Simulation summary

Task: estimate the r²SCAN result for the (21-30) facet of DyInO3 (dysprosium indate) (P63cm, hexagonal).
Answer: γ_surf 1.19 J/m2

Task: estimate the r²SCAN+rVV10 result for Ba2ZnIn3 (Cm).
Answer: particle elongation (Gibbs–Wulff construction) 1.32, degree of flatness of the equilibrium particle shape 1.03, Wulff-averaged surface energy 0.67 J/m2, 5 nm particle formation energy -0.382 eV per atom and Wadell sphericity of the Wulff polyhedron 0.90

Q: What does r²SCAN give for the (21-31) facet of Fe2P-type Pt2Ge (P-62m, hexagonal)?
A: The γ_surf is 1.27 J/m2.

Q: What does the study of a defect (r²SCAN, against HSE06's band edges) give for O vacancy in Sc3Al5O12 (Ia-3d)?
A: The mid-gap defect formation energy in the most favourable chemical-potential limit is -0.96 eV.

Task: estimate the r²SCAN+rVV10 result for Ti3NiZn2 (P4mm).
Answer: net spin moment 0.00 μB/atom

Q: What does RPBE give for the (211) surface of HfNi4As2 (P42/mnm)?
A: The E_ads(H) from RPBE is -0.59 eV, the CH3 adsorption energy using the revised PBE functional of Hammer, Hansen and Nørskov is 0.55 eV and the RPBE adsorption energy difference ΔE_H − ΔE_CH3 is -1.14 eV.

Task: estimate the r²SCAN result for C15 CaIr2 (Fd-3m, cubic).
Answer: current spin polarization P (majority minus minority) 32 %, lowest Drude plasma frequency in any crystal direction 3.76 eV, free-carrier plasma frequency along the direction where it is highest 3.76 eV, resistivity scaling figure of merit ρ_0 × λ 16.0 10⁻¹⁶ Ω m², ρλ along the best axis 16.0 10⁻¹⁶ Ω m² and resistivity–mean free path product along the least favorable axis 16.0 10⁻¹⁶ Ω m²

Task: estimate the HSE result for MnHfBr6 (R3, rhombohedral).
Answer: computed band gap 3.79 eV

Task: estimate the r²SCAN result for LaCu3Si2 (P6/mmm, hexagonal).
Answer: crystal density 6.68 g/cc, E_compound − E_competing phases 228 meV/atom, E_coh 4.44 eV per atom and density of states at the Fermi energy 0.26 per eV per atom

Task: estimate the r²SCANh result for Ag7Cd4PdGe4S16 (P1).
Answer: computed band gap 1.35 eV

Q: What does r²SCAN+rVV10 give for the (51-1) facet of Ba19Ga9N9 (C2/m, monoclinic)?
A: The γ_surf is 0.59 J/m2.

Q: What does r²SCAN+rVV10 give for Y3BiO (Pm-3m) (remark: the magnetic order is undecided)?
A: The site magnetic moment (max.) is 0.08 μ_B, the μ_0M is 0.09 T and the abs((N_↑ − N_↓)/(N_↑ + N_↓)) at E_F is 3 %.

Task: estimate the r²SCANh result for Ba7PbNb16O48 (Fmm2, orthorhombic).
Answer: net spin moment 0.00 μB/atom

Q: What does r²SCAN give for As2TeSe2 (P21/c)?
A: The E_f is -0.10 eV per atom.

Task: estimate the r²SCAN result for Mg18Zn8WO27 (R-3m) (remark: the magnetic order is undecided).
Answer: net spin moment 0.06 μB/atom

Task: estimate the r²SCAN+rVV10 result for the (101) facet of CdInAlS4 (I-4, tetragonal) (remark: may be polar).
Answer: γ_surf 0.65 J/m2

Q: What does HSE06 (on a learned potential's structures, which DFT didn't relax again where its forces were small, with any size correction from that potential's own relaxations, and in HSE06's lattice) give for Li2CoSnO4 (P2/m) (remark: here with no correction for the supercell's size)?
A: The HSE06 migration barrier of interstitial Cu along the lowest-energy path is 0.735 eV.

Q: What does HSE give for rosiaite-type strontium metaantimonate?
A: The computed lowest direct bandgap is 5.13 eV, the computed band gap with SOC is 4.90 eV, the crystal density is 5.43 g/cc and the E_compound − E_competing phases is -127 meV/atom.
Experiment gives it a band gap of 5.0 eV (powder, optical).

Task: estimate the r²SCAN+rVV10 result for Ge2AsTe6 (C2/c, monoclinic).
Answer: incompressibility 36 GPa

Q: What does r²SCAN give for the (10-11) facet of AlB2-type manganese diboride (remark: on (10−11), O next to Mn, H to B)?
A: The r2SCAN dissociative adsorption energy of H2O (adjacent fragments) is -0.01 eV.

Q: What does r²SCAN give for the (11-20) facet of CuAl2Cr3S8 (R3m, rhombohedral)?
A: The molecular CH4 adsorption energy (DFT, r2SCAN) is -0.14 eV.

Task: estimate the r²SCAN result for Sr3PbI8 (P-1, triclinic).
Answer: net spin moment 0.00 μB/atom

Task: estimate the r²SCAN result for the (110) surface of Cu6ZnO8 (Fm-3m).
Answer: work function 5.61 eV

Q: What does r²SCAN give for Sr2IrNbO6 (C2/m, monoclinic)?
A: The mean atomic volume is 12.6 Å³/atom.